Simulation summary

formula & space group & case & experiment & functional & result \\
\hline
Sr$_2$BrCl$_3$ & P$\bar{4}$m2 & - & - & r2SCAN & density ρ 3.350 g/cc; average nearest-neighbor distance ⟨d$_{NN}$⟩ 3.066 Å; lattice parameter a 5.022 Å; unit-cell edge length c 7.105 Å; mean interatomic distance between chlorine and its 4 nearest neighbouring atoms 3.066 Å; mean interatomic distance between bromine and its 4 nearest neighbouring atoms 3.107 Å \\
LiCuHfBr$_6$ & R3 & - & - & r2SCAN & density ρ 4.764 g/cc; average nearest-neighbor distance ⟨d$_{NN}$⟩ 2.485 Å; lattice parameter a 6.733 Å; unit-cell edge length c 19.40 Å; mean interatomic distance between copper and its 3 nearest neighbouring atoms 2.371 Å; mean interatomic distance between lithium and its 3 nearest neighbouring atoms 2.693 Å \\
Sn$_2$SeS & Pmc2$_1$ & - & - & r²SCAN+rVV10 & density ρ 5.573 g/cc; average nearest-neighbor distance ⟨d$_{NN}$⟩ 2.662 Å; lattice parameter a 4.036 Å; unit-cell parameter b 4.533 Å; unit-cell edge length c 11.35 Å; mean bond length between the Sn site and its 3 nearest neighbours 2.703 Å \\
Nb$_6$NiGa & Pm$\bar{3}$ & - & - & r2SCAN & density ρ 8.520 g/cc; average nearest-neighbor distance ⟨d$_{NN}$⟩ 2.581 Å; lattice parameter a 5.113 Å; mean bond length between the Ni site and its 12 nearest neighbours 2.843 Å \\
TaMo2S5Se & P3m1 & - & - & r²SCAN+D3(BJ) & density ρ 6.045 g/cc; average nearest-neighbor distance ⟨d$_{NN}$⟩ 2.437 Å; lattice parameter a 3.245 Å; unit-cell edge length c 18.44 Å; mean bond length between the Ta site and its 6 nearest neighbours 2.448 Å \\
InAl$_3$NSb$_3$ & R3m & - & - & r2SCAN & density ρ 4.873 g/cc; average nearest-neighbor distance ⟨d$_{NN}$⟩ 2.278 Å; lattice parameter a 8.175 Å; unit-cell edge length c 10.15 Å; mean bond length between the N site and its 4 nearest neighbours 2.075 Å \\
Mg2ZrS3O & Cm & - & - & r2SCAN & density ρ 2.805 g/cc; average nearest-neighbor distance ⟨d$_{NN}$⟩ 2.240 Å; lattice parameter a 14.32 Å; unit-cell parameter b 3.639 Å; unit-cell edge length c 5.785 Å; angle between the a and c axes of the conventional cell 98.06 deg \\
LaTi$_2$InC & P4/mmm & - & - & r2SCAN & density ρ 5.978 g/cc; average nearest-neighbor distance ⟨d$_{NN}$⟩ 2.467 Å; lattice parameter a 4.427 Å; unit-cell edge length c 5.122 Å; mean bond length between the In site and its 12 nearest neighbours 3.300 Å \\
Li$_2$ZnGeSe$_4$ & I$\bar{4}$2m & - & Li2ZnGeSe4 (monoclinic, Pc): density = 4.193 g/cm³ (calculated from X-ray cell) & r2SCAN & density ρ 4.220 g/cc; average nearest-neighbor distance ⟨d$_{NN}$⟩ 2.420 Å; lattice parameter a 5.561 Å; mean bond length between the Li site and its 4 nearest neighbours 2.506 Å \\
LiYS2 & I-42d & - & - & r2SCAN & density ρ 2.599 g/cc; average nearest-neighbor distance ⟨d$_{NN}$⟩ 2.528 Å; lattice parameter a 5.783 Å; unit-cell edge length c 12.22 Å; mean bond length between the Y site and its 4 nearest neighbours 2.604 Å \\
Sr2CuCoSi2 & P-4m2 & - & - & r2SCAN & density ρ 4.111 g/cc; average nearest-neighbor distance ⟨d$_{NN}$⟩ 2.620 Å; lattice parameter a 4.024 Å; unit-cell edge length c 8.828 Å; mean bond length between the Cu site and its 4 nearest neighbours 2.338 Å \\
BaMg$_2$N$_2$ & P$\bar{3}$m1 & - & - & r2SCAN & density ρ 4.538 g/cc; average nearest-neighbor distance ⟨d$_{NN}$⟩ 2.334 Å; lattice parameter a 3.674 Å; unit-cell edge length c 6.697 Å; mean bond length between the N site and its 4 nearest neighbours 2.193 Å \\
Ag$_2$CdGeS$_2$Se$_2$ & Fmm2 & - & - & r2SCAN & density ρ 5.242 g/cc; average nearest-neighbor distance ⟨d$_{NN}$⟩ 2.392 Å; lattice parameter a 8.023 Å; unit-cell parameter b 8.249 Å; unit-cell edge length c 11.93 Å; mean bond length between the Ge site and its 4 nearest neighbours 2.311 Å \\
L12 NiAu$_3$ & - & - & - & r2SCAN & density ρ 17.06 g/cc; average nearest-neighbor distance ⟨d$_{NN}$⟩ 2.817 Å; lattice parameter a 3.984 Å; mean bond length between the Au site and its 12 nearest neighbours 2.817 Å \\
CsRbLu2O4 & P-6m2 & - & - & r2SCAN & density ρ 7.752 g/cc; average nearest-neighbor distance ⟨d$_{NN}$⟩ 2.446 Å; lattice parameter a 3.432 Å; unit-cell edge length c 13.28 Å; mean bond length between the Lu site and its 6 nearest neighbours 2.274 Å \\
CaRuAl$_2$ & P4/mmm & - & - & r2SCAN & density ρ 4.470 g/cc; average nearest-neighbor distance ⟨d$_{NN}$⟩ 2.715 Å; lattice parameter a 3.115 Å; unit-cell edge length c 7.468 Å; mean bond length between the Al site and its 5 nearest neighbours 2.605 Å \\
Zr$_2$Al & I4/mcm & - & a = 6.854, c = 5.501 Å (powder, X-ray diffraction); Zr2Al (phase not stated): density = 5.654 g/cm³ (X-ray density) & r2SCAN & density ρ 5.513 g/cc; average nearest-neighbor distance ⟨d$_{NN}$⟩ 2.852 Å; lattice parameter a 6.832 Å; unit-cell edge length c 5.407 Å; mean bond length between the Al site and its 10 nearest neighbours 2.882 Å \\
NbTiGeSi$_3$ & C2 & - & - & r2SCAN & density ρ 5.601 g/cc; average nearest-neighbor distance ⟨d$_{NN}$⟩ 2.558 Å; lattice parameter a 4.852 Å; unit-cell parameter b 8.411 Å; unit-cell edge length c 4.952 Å; angle between the a and c axes of the conventional cell 119.1 deg \\
PtCu$_2$Al & P4/mmm & - & - & r2SCAN & density ρ 11.15 g/cc; average nearest-neighbor distance ⟨d$_{NN}$⟩ 2.596 Å; lattice parameter a 3.671 Å; unit-cell edge length c 3.860 Å; mean bond length between the Pt site and its 12 nearest neighbours 2.641 Å \\
TiSnS3Se & Cm & - & - & r²SCAN+rVV10 & density ρ 4.246 g/cc; average nearest-neighbor distance ⟨d$_{NN}$⟩ 2.484 Å; lattice parameter a 13.38 Å; unit-cell parameter b 3.560 Å; unit-cell edge length c 6.314 Å; angle between the a and c axes of the conventional cell 117.3 deg \\
Mg$_2$Cd$_3$S$_4$Se & Imm2 & - & - & r2SCAN & density ρ 3.950 g/cc; average nearest-neighbor distance ⟨d$_{NN}$⟩ 2.505 Å; lattice parameter a 4.138 Å; unit-cell parameter b 4.145 Å; unit-cell edge length c 29.07 Å; mean bond length between the Cd site and its 4 nearest neighbours 2.562 Å \\
HfTiSn$_2$ & P4/mmm & - & - & r2SCAN & density ρ 9.352 g/cc; average nearest-neighbor distance ⟨d$_{NN}$⟩ 3.053 Å; lattice parameter a 4.423 Å; unit-cell edge length c 4.210 Å; mean bond length between the Sn site and its 12 nearest neighbours 3.078 Å \\
SrCaCdGa & F$\bar{4}$3m & - & - & PBEsol & density ρ 4.686 g/cc; average nearest-neighbor distance ⟨d$_{NN}$⟩ 3.291 Å; lattice parameter a 7.601 Å; mean bond length between the Cd site and its 8 nearest neighbours 3.291 Å \\
Ga5AlAs6 & P3m1 & - & - & r2SCAN & density ρ 5.013 g/cc; average nearest-neighbor distance ⟨d$_{NN}$⟩ 2.452 Å; lattice parameter a 3.996 Å; unit-cell edge length c 19.76 Å; mean bond length between the As site and its 4 nearest neighbours 2.455 Å \\
SrCaAl4Pt2Pb2 & Amm2 & - & - & r2SCAN & density ρ 7.720 g/cc; average nearest-neighbor distance ⟨d$_{NN}$⟩ 2.715 Å; lattice parameter a 6.129 Å; unit-cell parameter b 6.147 Å; unit-cell edge length c 11.88 Å; mean interatomic distance between strontium and its 16 nearest neighbouring atoms 3.532 Å \\
MnRh2Sn & I4/mmm & - & - & r2SCAN & density ρ 10.32 g/cc; average nearest-neighbor distance ⟨d$_{NN}$⟩ 2.714 Å; lattice parameter a 4.260 Å; unit-cell edge length c 6.728 Å; mean bond length between the Mn site and its 12 nearest neighbours 2.813 Å \\
Tl$_2$SnSTe$_2$ & P3m1 & - & - & r2SCAN & density ρ 7.427 g/cc; average nearest-neighbor distance ⟨d$_{NN}$⟩ 3.019 Å; lattice parameter a 4.292 Å; unit-cell edge length c 11.42 Å; mean bond length between the Tl site and its 6 nearest neighbours 3.238 Å \\
double perovskite Ba$_2$ScSbO$_6$ & - & biaxially strained by +1.5% in the (001) plane & unstrained Ba2ScSbO6 (tetragonal): density = 6.54 g/cm³ & r2SCAN & density ρ 6.293 g/cc; average nearest-neighbor distance ⟨d$_{NN}$⟩ 2.195 Å; min. O–1NN distance 1.988 Å; maximum first-shell O–neighbour separation r$_{max}$ 2.154 Å; lattice strain perpendicular to the (001) planes -0.923 % \\
HfZrCdAg & P4mm & - & - & r2SCAN & density ρ 9.788 g/cc; average nearest-neighbor distance ⟨d$_{NN}$⟩ 2.971 Å; lattice parameter a 3.211 Å; unit-cell edge length c 8.064 Å; mean bond length between the Cd site and its 14 nearest neighbours 3.216 Å \\
Mg2AuAg & P4/mmm & - & - & r2SCAN & density ρ 8.296 g/cc; average nearest-neighbor distance ⟨d$_{NN}$⟩ 2.844 Å; lattice parameter a 4.581 Å; unit-cell edge length c 3.371 Å; shortest distance between gold and a neighbouring atom 2.844 Å \\
HfAl$_2$Si & I4/mmm & - & - & PBEsol & density ρ 6.721 g/cc; average nearest-neighbor distance ⟨d$_{NN}$⟩ 2.691 Å; lattice parameter a 3.806 Å; unit-cell edge length c 8.887 Å; mean bond length between the Hf site and its 12 nearest neighbours 2.847 Å \\
MgPbCdO2ICl & Cm & - & - & r2SCAN & density ρ 5.838 g/cc; average nearest-neighbor distance ⟨d$_{NN}$⟩ 2.322 Å; lattice parameter a 12.62 Å; unit-cell parameter b 3.853 Å; unit-cell edge length c 7.338 Å; angle between the a and c axes of the conventional cell 120.9 deg \\